DFT results

Crystal & Symmetry & Case & Functional & Remark & Result & expt. \\
\hline
Cs3Bi2NbV2O12 & C2/c & - & r2SCAN meta-GGA & - & modulus of rigidity 22 GPa; elastic modulus 54 GPa & - \\
Sn2PbTe3 & #36 & temperature: 600, bands: hse06, carriers: holes, doping: 19 & perturbation theory (r²SCAN) & - & ε_inf specified in the AMSET settings 20.8 & - \\
In3ScPbTl2S8 & #12 & - & r2SCAN meta-GGA & - & formation energy -0.91 eV per atom & - \\
SnSe & #186 & wavelength: 248 & HSE06 hybrid DFT & - & real part of the complex refractive index at 248 nm from HSE06 bands 2.63; birefringence Δn (λ = 248 nm, HSE06 bands) 0.409 & - \\
CdS & #160 & temperature: 300 & Boltzmann equation in r²SCAN & - & isotropic average of the lattice thermal conductivity at 300 K at the r2SCAN level 10.4 W/(m·K); lowest directional κL at 300 K (r2SCAN, phonon BTE) 10.30 W/(m·K); max/min LTC anisotropy at 300 K (DFT-r2SCAN + BTE) 1.02; average phonon linewidth-to-frequency ratio at 300 K from the Boltzmann transport equation with r2SCAN 0.80 %; relative coherence contribution to the lattice thermal conductivity at 300 K (BTE, r2SCAN) 1.76 % & CdS (P63mc): thermal conductivity 20 W/(m K) (283 K, handbook value) \\
TaW3 & Fm-3m & - & r2SCAN meta-GGA & - & rms Fermi velocity 8.87 10⁵ m/s & - \\
Ag4Sn & R-3m & - & r²SCAN+rVV10 & - & mass density 9.78 g/cm³; E_compound − E_competing phases 102 meV per atom; atomization energy per atom 3.13 eV per atom; total DOS at the Fermi energy 0.28 per eV per atom & Ag4Sn (Mg type (hP2), P63/mmc): density 10 g/cm³ \\
SnAgCu2P7 & #4 & - & r2SCAN meta-GGA & - & lattice thermal conductivity along the a axis at 300 K from the Boltzmann transport equation with r2SCAN 1.88 W/(m·K); lattice thermal conductivity along the b axis at 300 K (BTE, r2SCAN) 1.71 W/(m·K); κL along c at 300 K (r2SCAN-BTE) 1.72 W/(m·K); Λ at κ_cum/κL = 0.5 (r2SCAN phonon BTE, 300 K) 44.5 nm; isotropic average of the lattice thermal conductivity tensor at 300 K without isotopic disorder (phonon Boltzmann equation, r2SCAN meta-GGA) 1.84 W/(m·K); four-phonon (4ph) share of scattering among the phonons responsible for heat transport at 300 K from the Peierls–Boltzmann equation in r2SCAN 12.7 % & - \\
CrInTe2 & #164 & - & r2SCAN meta-GGA & - & formation energy -0.37 eV per atom & - \\
Sn4Pt4TiHf3 & #215 & (111)-oriented surface & r2SCAN meta-GGA & - & surface energy 1.72 J/m^2 & - \\
Hf2SeS2 & P3m1 & - & vdW-DF-cx & - & calculated energy band gap 0.00 eV & - \\
SnAlIn3LiSb3 & #8 & - & r2SCAN meta-GGA & - & calculated Eg^dir 0.37 eV & - \\
Zn3WN4 & P-43m & - & HSE06 hybrid DFT & - & formation energy -0.26 eV per atom & - \\
TiZr3N4 & #166 & - & r2SCAN meta-GGA & - & net spin moment 0.00 μB/atom & - \\
Hf3ScN4 & #166 & - & r2SCAN meta-GGA & - & net spin moment 0.00 μB/atom & - \\
V2Ta6LaSr7O24 & #146 & (2-1-13)-oriented surface & r2SCAN meta-GGA & perhaps lowered by a distortion & surface energy 1.41 J/m^2 & - \\